Calculated properties

* Sr2AuAg3Al4 in C222, In substituting for Al (site 2 of 3), 1 in 12: HISS near-Fermi-level density of states (DOS, window half-width ≈ 0.4 eV) 0.375 states/eV per atom
* TaSnSe2 in P63/mmc, (11-20) surface, 6.8 Å film: PBEsol near-Fermi-level density of states (DOS, window half-width ≈ 0.2 eV) 0.379 states/eV per atom
* NbPdSi(10-10) surface in P-62m, 9.2 Å film: HSE06 WF 4.22 eV
* VAu8 in I4/mmm: r2SCAN (remark: not the ground state) unit cell dimension a 8.832 Å, lattice constant c 4.002 Å, density 17.30 g/cm3, ⟨dNN⟩ 2.859 Å, min. internuclear distance 2.849 Å
* Ba3FeRuO8 in R3m: MS-B86bl (remark: doubtful: it includes the strain energy of another functional's geometry) enthalpy of formation -1.82 eV/atom
* Hf2Pt3Se5Te5 in P1, neutral vacant tellurium site (site 2 of 5), 30-atom cell, from the pure elements: HSE06+D3(BJ) (remark: doubtful: it includes the strain energy of another functional's geometry) E_f 2.39 eV
* Ag12AlSn3 in P4/mmm: PET-OMAD-S (machine-learned potential) second-order elastic constant C44 31.65 GPa, ν (Hill average) 0.396
* InGaSTe, atomically thin sheet: LDA (remark: doubtful) electron affinity χ 5.33 eV
* CaPS3, neutral vacant calcium site in a sheet, 40-atom cell: r2SCAN out-of-plane distance between the outermost atoms 3.524 Å, avg. 1NN radial relaxation around the defect (+ outward, − inward) 0.090 Å, greatest distance moved by any host atom 0.288 Å
* BaCaAs2(11-20) surface in P-6m2, 11.8 Å film: r2SCAN ⟨dNN⟩ 2.820 Å, slab thickness d between the centres of the outermost atoms 9.630 Å, min. internuclear distance 2.528 Å
* Sr2SnO4 in Cmce, rhenium-on-tin substitution, 1 in 4: DD-RSH-CAM calculated widest DOS gap near the Fermi level EF 4.481 eV, calculated energy of the lowest unoccupied state relative to the highest occupied state 4.481 eV, net spin magnetisation per cell 3 Bohr magnetons, maximum spin magnetic moment on a single atom 2.651 Bohr magnetons; vs experiment: undoped Sr2SnO4 (Cmce): optical gap 4.6 eV (roughly, at an unstated temperature, by optical absorption)
* SrBaCaNSb in Pmmm: LDA atomic volume 26.5 Å³/atom
* Ta4MoVC6(100) surface in C2/m, 9.3 Å film: PBEsol WF 4.20 eV
* PdNi2InSb in P3m1, neutral In vacancy, 30-atom cell, from the pure elements: optB86b-vdW (remark: doubtful: it includes the strain energy of another functional's geometry) E_f 2.81 eV
* Mg4Ag5Zn(110) surface in P4/mmm, 6.9 Å film: HSE06 calculated band-gap energy 0.00 eV
* V2Mo3 in R-3m, neutral vacant molybdenum site (next to 2 Mo and 6 V), 35-atom cell: r2SCAN near-Fermi-level density of states (DOS, window half-width ≈ 0.4 eV) 0.743 states/eV per atom